First-principles data

| compound | space group | system | observed | functional | V/N [Å³/atom] |
|---|---|---|---|---|---|
| TaW12ReS28 | Pm | - | - | HSE06+D3 | 17.5 |
| CsCuSiS$_4$ | I4/mcm, #140 | - | - | r²SCAN | 31.8 |
| SiTe | Pnma, #62 | - | - | HSE06+D3 | 25.1 |
| rhenium carbide Re$_3$C | R$\bar{3}$c, #167 | - | - | r²SCAN | 12.5 |
| rubidium rhenium oxide Rb$_3$ReO$_5$ | P$\bar{1}$, #2 | - | - | r2SCAN0 | 21.1 |
| tantalum tungsten nickel boride Ta$_3$WNi$_4$B$_4$ | Pmn2$_1$, #31 | - | - | r²SCAN | 10.7 |
| Mg$_2$GeS$_4$ | Fd$\bar{3}$m, #227 | - | - | r2SCAN+rVV10 | 19.4 |
| Mg3CdZn4Si6As12S2 | P1 | - | - | r2SCANh | 22.3 |
| ordered Mg$_{0.25}$Cd$_{0.75}$Te$_2$ | R$\bar{3}$, #148 | - | - | r2SCAN+rVV10 | 30.4 |
| ordered Mg$_{0.5}$Zn$_{0.5}$Sc$_3$Ti$_4$N$_8$ | P222, #16 | - | - | r²SCAN | 10.2 |
| sodium nickel oxide Na$_5$NiO$_4$ | Pbca, #61 | - | volume = 13.64 Å³/atom (diffraction) | r2SCAN+U | 13.8 |
| LuYCo$_4$ intermetallic | Immm, #71 | spin polarization neglected | - | r²SCAN | 16.3 |